Computed values

1. Ca$_2$NI (R$\bar{3}$m), (11$\bar{2}$0) facet, 3.8 Å thick: DFT-LDA conduction band minimum below the vacuum level 2.09 eV
2. ZrHfN$_2$ (C2/m), (0 1 0) facet, 6.5 Å thick: DFT (PBE) electronic density of states near the Fermi level (within about 0.2 eV) 0.469 states/eV per atom
3. zinc-blende CdS (F$\bar{4}$3m): DFT-LDA isotropic shear modulus μ (Hill approximation) 18.29 GPa, VRH Young's modulus 50.12 GPa, elastic tensor component C$_{11}$ 77.85 GPa, elastic tensor component C$_{12}$ 57.46 GPa, elastic tensor component C$_{44}$ 27.04 GPa [experiment: CdS (hexagonal, P63mc): shear modulus 15 GPa (polycrystal, 293 K), Young's modulus 42 GPa (293 K, polycrystal average from single-crystal data)]
4. Ge$_2$STe (Cm): HSE06@PBE computed direct band gap 1.068 eV
5. GaTe, tellurium-site antimony in a sheet, 1 in every 18 substituted: DFT (PBE) substitution energy 1.34 eV
6. EuCd2As2 (P-3m1), (0001) surface, 7.3 Å film: DFT (PBE) computed VBM–CBM gap 0.00 eV
7. NiZnSn2 (P-3m1), Ag substituting for Zn, under -2% of biaxial strain in the (0001) plane, 16.7% Ag: DFT (PBE) electronic density of states near the Fermi level (within about 0.4 eV) 0.394 states/eV per atom
8. FeB-type TiSi (Pnma), (1 0 0) facet, 16.1 Å thick: DFT (PBEsol) E$_{surf}$ 2.60 J/m2
9. Zr$_2$Hf$_3$Se$_{10}$ (P$\bar{3}$m1), selenium-site phosphorus (site 1 of 5), 1 in every 30 substituted: r2SCAN meta-GGA (remark: doubtful: it includes the strain energy of another functional's geometry) substitution energy 2.25 eV
10. B2 RuSc (Pm$\bar{3}$m), (1 1 0) facet, 13.4 Å thick: r2SCAN meta-GGA electronic density of states near the Fermi level (within about 0.2 eV) 0.750 states/eV per atom
11. Ga$_3$P$_2$As (Cmc2$_1$), (1 1 0) facet, 3.8 Å thick: DFT (PBE) E$_{surf}$ 0.48 J/m2
12. Zn2SiO4 (I-42d): DFT-LDA computed maximum gap around the Fermi energy 2.513 eV, computed energy separation between the highest filled and lowest empty states 2.513 eV [experiment: Zn2SiO4 (willemite, R-3): band gap 5.4 eV]
13. HfTi2 (P-6m2): PBE+rVV10L (remark: doubtful) mean Fermi speed 2.400 10⁵ m/s
14. SnGe$_4$STe$_4$ (Cm), tellurium-site bromine (site 4 of 4), 1 in every 12 substituted: rVV10 lattice parameter along the a axis 7.380 Å, unit-cell parameter b 4.236 Å, c-axis length 18.38 Å, avg. dopant–NN distance (3 neighbors) 3.037 Å, lattice volume change on a per-atom basis -0.963 %
15. MoNa$_2$O$_4$ (I4$_1$/amd), oxygen-site nitrogen, 1 in every 16 substituted: DFT (PBE) computed maximum gap around the Fermi energy 2.670 eV, computed energy separation between the highest filled and lowest empty states 0.379 eV [experiment: undoped MoNa2O4 (Fd-3m): optical gap 4.57 eV (absorption edge from [F(R)hv]^2 plot, UV-Vis diffuse reflectance)]
16. TaAsBr, neutral Br vacancy in a sheet, 36-atom cell, from the pure elements: DFT (PBE) energy of formation 1.15 eV
17. beta-Si$_3$N$_4$ (P6$_3$/m), neutral interstitial lithium, supercell of 42 atoms, under nitrogen-rich conditions: SevenNet-l3i5+D3(BJ) (machine-learned potential) energy of formation -1.24 eV
18. PdNiSi2 (P21/m): r2SCAN meta-GGA volume 13.4 Å^3/atom
19. NiMoSi, (110) slab, thickness: approx. 10 Å, indexing: ordered cell: PW91 net magnetic moment μ 0.28 μB/atom
20. rutile SnO2 (P42/mnm): PBE0@PBE computed VBM–CBM gap 3.44 eV [experiment: band gap 3.8 eV (rutile, powder, UV-vis-NIR diffuse reflectance)]
21. InScYN$_3$ (Imm2): DFT (PBE) polycrystalline transverse sound velocity 3.962 km s⁻¹, Debye characteristic temperature from elastic data 555.4 K
22. MoSi2-type Al$_2$Fe, (1 0 1) facet, 14.0 Å thick: DFT (PBE) (remark: doubtful: it includes the strain energy of another functional's geometry) E$_{surf}$ 2.32 J/m2
23. SnSSe (P3m1), Sb substituting for Se, under -1.2% of biaxial strain in the (0001) plane, 1 in 9: HSEsol (remark: doubtful) total magnetic moment per cell 1 Bohr magnetons
24. GeSiO$_4$ (C2): DFT (PBE) lattice parameter along the a axis 9.014 Å, unit-cell parameter b 5.038 Å, c-axis length 9.037 Å, ρ 2.879 g/cm^3, mean nearest-neighbour distance 1.662 Å, lattice angle β of the conventional cell 112.2 degrees
25. Bi2O2S (I4/mmm), P substituting for O, 1 in 10: DFT (PBEsol) (remark: doubtful) total magnetic moment per cell 0.203 Bohr magnetons, highest spin moment of any atom 0.043 Bohr magnetons
26. ZnCdMg$_2$O$_4$ (R3m), (11$\bar{2}$0) facet, 6.2 Å thick: PBE+D3(BJ) ionization energy 5.10 eV
27. AcN (P6$_3$mc), (10$\bar{1}$0) facet, 3.7 Å thick: r2SCAN meta-GGA ionization energy 1.94 eV
28. HfNbVTiO8 (Pmmm): DFT (PBEsol) ΔE$_f$ -2.95 eV atom⁻¹
29. Zn$_2$Mg$_4$S$_3$Te$_3$ (Cm): DFT (PBEsol) volume 26.1 Å^3/atom
30. MAX-phase AlTi$_2$N, aluminum-site gallium, 25% Ga-doped: WC electronic density of states near the Fermi level (within about 0.4 eV) 0.441 states/eV per atom
31. Ta$_2$C, (10$\bar{1}$0) slab, ~11 Å thick, outermost Ta replaced by Mo: DFT (PBEsol) mean nearest-neighbour distance 2.131 Å, out-of-plane distance between the outermost atoms 9.043 Å, d$_{NN}$ between a substituted site and the rest of the film 2.041 Å
32. In3Ga2P4As (Cm), neutral As-on-P antisite (site 3 of 4), 30-atom cell: HSE06@PBE computed maximum gap around the Fermi energy 1.144 eV, computed energy separation between the highest filled and lowest empty states 1.144 eV